DFT results

CdO (F-43m, no. 216), (1 1 0) surface, 10.9 Å film | RPBE+D3 | electron affinity: 5.03 eV
LiSbSe2 (P21/m), (010) surface, 17.2 Å film | revPBE+D3(BJ) | electron affinity: 4.38 eV
GeSb2Se4 (R3m), sheet, 1 layer | HSE03 (remark: doubtful: the step to a band edge, which was taken from another method's bands, may not hold here) | electron affinity: 5.53 eV
wurtzite Si0.5Ge0.5 (P6_3mc, no. 186), (10-10) surface, 6.8 Å film, hydrogen-capped | DFT-LDA | electron affinity: 3.56 eV
Hg3S2Te (P3m1, no. 156), (11-20) surface, 6.6 Å film | PBE+D3(BJ) | electron affinity: 4.49 eV
SnS2 (Fd-3m, no. 227), (0 0 1) surface, 10.5 Å film | r2SCAN meta-GGA | electron affinity: 4.98 eV; vs experimental value: SnS2 (2H polytype, hexagonal layered, P-3m1): electron affinity 4.16 eV (single crystal, (001) face, 300 K, IPES and XPS secondary electron cut-off)
Rb2SiF6 (Fm-3m, no. 225), (1 1 0) surface, 9.1 Å film | DFT (PBE) | electron affinity: 1.63 eV
Si2N2O, (110) surface slab, about 9 Å thick, with P for the outermost N | HSE06@PBE | electron affinity: 3.48 eV